Calculated properties

| crystal | space group | system | functional | remark | result | experiment |
|---|---|---|---|---|---|---|
| Bi<sub>2</sub>O<sub>2</sub>Te | I4/mmm | +1.6% isotropic strain within the (100) plane | GGA-PBEsol | - | atomic volume 20.2 Å³ per atom | - |
| C<sub>8</sub>H<sub>8</sub>BrNO<sub>2</sub> | P2<sub>1</sub> | - | rVV10 | - | minimum optical phonon frequency ω<sub>min</sub> at the Γ point (imaginary modes negative) 26.28 cm-1 | - |
| Li<sub>2</sub>BaSiSe<sub>4</sub> | I-42m | - | GGA-PBEsol | - | formation energy -1.23 eV/atom | - |
| C14H24Ge2 | C2/m | - | DFT-LDA | doubtful: it includes the strain energy of another functional's geometry | formation energy -0.06 eV/atom | - |
| Mo<sub>4</sub>IrCoSi<sub>2</sub> | P-4m2 | - | PET-OMat-S (machine-learned potential) | - | formation energy -0.07 eV/atom | - |
| Zr<sub>3</sub>NbAl<sub>2</sub>C<sub>2</sub> | P-3m1 | - | AM05 | - | theoretical energy band gap 0.00 eV | - |
| C10H6O6 | C2/c | - | r²SCAN+D3(BJ) | - | a 12.92 Å; lattice parameter c 10.07 Å; theoretical density 1.711 g cm⁻³; average nearest-neighbor distance 1.172 Å; cell angle beta (conventional cell) 96.78 °; longest H–neighbour distance in the first coordination sphere 1.077 Å | a = 13.226, b = 6.747, c = 10.358 Å (296 K, X-ray diffraction, on the paper's own axes) |
| Pd<sub>4</sub>In | Imma | - | HSE03 | - | atomic volume 16.0 Å³ per atom | - |
| Fe<sub>6</sub>PdPt<sub>3</sub>Ni<sub>4</sub> | P1 | - | PET-OMat-S (machine-learned potential) | - | formation energy -0.11 eV/atom | - |
| AuAl<sub>8</sub> | I4/mmm | +0.75% isotropic strain within the (100) plane | r²SCAN | - | atomic volume 16.1 Å³ per atom | - |
| Mn<sub>2</sub>Mo<sub>3</sub>Pt<sub>2</sub>Ni<sub>3</sub> | P4/mmm | - | PBEsol+DMFT | - | maximum dynamically screened moment of a d shell in the paramagnetic state 3.547 μB; maximum instantaneous local moment of a d shell 3.706 μB | - |
| BaSrRhH<sub>5</sub> | Imm2 | - | r²SCAN | doubtful | directionally averaged hole effective mass (harmonic mean) 1.814 mₑ | - |